First-principles data

SnGe3Se3Te [Pm] (+1.12% shear strain between [010] and [100]) was studied in GW (G0W0 from PBE), where its computed smallest direct gap equals 0.980 eV. Within PET-OMat-S (machine-learned potential), the Ta-Ti-Al compound TaTi$_{3}$Al$_{8}$ [Cm] is found to have a bulk modulus of 112 GPa. NiGaF$_{6}$ (nickel gallium fluoride) [R$\bar{3}$] (collinear AFM, moments changing sign from one (10$\bar{1}$0) plane to the next) was studied in GGA-PBEsol, where its volume equals 11.2 Å³ per atom. rhombohedral BN (4.5 GPa) was studied in r2SCAN+rVV10 (remark: doubtful), where its hole mass (harmonic mean over directions) equals 0.899 m_e. YAuO2 [P63/mmc] (-1.5% uniaxial strain along [11-20]) was studied in DFT-LDA, where its computed band gap equals 2.49 eV. VGaO$_{3}$ (vanadium gallium oxide) [R3c] (using the AlGaO$_{3}$ cell parameters) was studied in r2SCAN meta-GGA, where its net moment equals 0.40 μB per atom. Within r2SCAN meta-GGA, CaCdCu$_{4}$O$_{6}$ (calcium cadmium copper oxide) [Pmm2] is found to have a reflectance at 589 nm of 18.11 %, a refractive index at 589 nm of 1.918, an extinction coefficient at 589 nm of 0.924, a refractive index at 193 nm of 1.797 and an extinction coefficient at 193 nm of 0.932. the Ba-Zn-Al compound Ba$_{2}$ZnAl [Imm2] (-1.5% biaxial strain parallel to (100)) was studied in N12, where its mean in-plane stress, positive in tension equals -1.091 GPa. rock-salt YN [Fm-3m] (+1% uniaxial strain along [001]) was studied in HSE06 hybrid DFT, where its volume equals 14.6 Å³ per atom. As measured, unstrained YN (Fm-3m) has a volume of 14.50 Å³/atom (diffraction). Within HSE06 hybrid DFT, the Ru-Cu-Al compound RuCuAl$_{3}$ [I4mm] ([110], [001] shear strain component = +6.75%) is found to have a density of states within about 0.2 eV of the Fermi level of 0.171 states/eV per atom. Within PET-OMAD-S (machine-learned potential), ZrNb$_{2}$MoGe$_{4}$ (zirconium niobium molybdenum germanide) [R$\bar{3}$m] (remark: without LO-TO splitting) is found to have a top optical phonon of 261 cm⁻¹. Within PET-OMat-S+D3(BJ) (machine-learned potential), TaAs2 [C2/m] (+1% biaxial strain in the (001) plane) is found to have an energy relative to the unstrained cell of 3.256 meV/atom and a mean in-plane stress, positive in tension of 2.881 GPa. K$_{2}$Ag$_{2}$TiS$_{4}$ (potassium silver titanium sulfide) [C2] was studied in r2SCAN meta-GGA, where its computed band gap equals 0.00 eV. α-GaAgO$_{2}$ was studied in r2SCAN meta-GGA, where its density equals 7.232 g/cm³, its mean distance to the nearest neighbour equals 2.024 Å, its lattice constant a equals 2.991 Å, its lattice constant c equals 18.63 Å and its mean distance from the Ga site to its 6 nearest neighbours equals 1.999 Å. As measured, it has a = 2.989, c = 18.534 Å (3-layer polytype, powder). Within rVV10, Cr$_{2}$Ga$_{2}$Se$_{5}$ (chromium gallium selenide) [P$\bar{3}$m1] is found to have a volume of 23.4 Å³ per atom. Within PBE+U, K2V2Al2O7 [Cm] is found to have a largest spin moment on one atom of 1.840 μB. Within DFT-LDA, BiTl2FeO6 [R3] (remark: not the ground state) is found to have a largest spin moment on one atom of 3.790 μB. Within BLYP, alpha-Sr$_{2}$CrO$_{4}$ (parallel spin alignment) is found to have a net moment of 0.28 μB per atom. Within r2SCAN meta-GGA, InGaCrAlO$_{6}$ [R3] (parallel spin alignment) is found to have a largest spin moment on one atom of 2.400 μB. Within GGA-PBEsol, BaTa4C6 [P4/mmm] (on the lattice of BaTa4O6) is found to have a density of states within about 0.4 eV of the Fermi level of 0.541 states/eV per atom. Ag3LaGa2O6 [C2/m] (-1% uniaxial strain along [100]) was studied in LAK, where its computed smallest direct gap equals 1.631 eV. the Rh-Fe compound Rh$_{4}$Fe [R$\bar{3}$m] (12 GPa) was studied in PBEsol+SOC, where its density of states within about 0.2 eV of the Fermi level equals 1.242 states/eV per atom, its largest spin moment on one atom equals 2.382 μB and its largest orbital moment on one atom, in size equals 0.069 μB. C4H3P3 [Pc] was studied in r2SCAN+D4, where its energy of formation equals 0.38 eV per atom. Within HSE06 hybrid DFT, YPd2Al3 [P6/mmm] (in the unit cell of UPd2Al3) is found to have a computed band gap of 0.00 eV. KNaTl$_{2}$Cl$_{8}$ (potassium sodium thallium chloride) [I$\bar{4}$] (uniaxial strain ∥ [100]: -3%) was studied in MACE-MPA-0 (machine-learned potential), where its volume equals 31.2 Å³ per atom. Within HSE06+BSE, La$_{2}$C$_{2}$N$_{4}$O [C2/c] (remark: doubtful) is found to have a binding energy of the lowest direct exciton of 0.625 eV, an energy of the lowest bright exciton of 4.124 eV and a refractive index at 589 nm with excitons of 2.225. In5Bi3S3 [Pmm2] was studied in AM05 (remark: doubtful: it includes the strain energy of another functional's geometry), where its energy of formation equals -0.14 eV per atom. ScBi$_{3}$Sb$_{2}$S$_{9}$ [P3m1] was studied in vdW-DF-C09 (remark: doubtful: it includes the strain energy of another functional's geometry), where its energy of formation equals -0.82 eV per atom. Within GGA-PBEsol, MgY2HfO6 [R-3] is found to have a bulk modulus of 114 GPa. Within SevenNet-l3i5 (machine-learned potential), YTaO4 [Cmc21] is found to have an energy of formation of -3.18 eV per atom. When YTaO4 (M' monoclinic, P2/c) is measured, the formation enthalpy is -2067 kJ/mol (powder, 298 K, oxide melt solution calorimetry with literature oxide enthalpies). the Ti-Zn-Pb compound TiZnPb$_{2}$ [P4/mmm] was studied in HSE03, where its elastic constant C33 equals 122.7 GPa, its elastic constant C44 equals 14.45 GPa, its Poisson's ratio (Hill average) equals 0.373, its longitudinal speed of sound in a polycrystal equals 3.073 km/s, its transverse speed of sound in a polycrystal equals 1.383 km/s and its elastic Debye temperature equals 165.6 K. Within r2SCAN meta-GGA, Au$_{2}$AlBO$_{4}$ [I$\bar{4}$] (using the Ag$_{2}$AlBO$_{4}$ cell parameters) is found to have a computed band gap of 0.00 eV.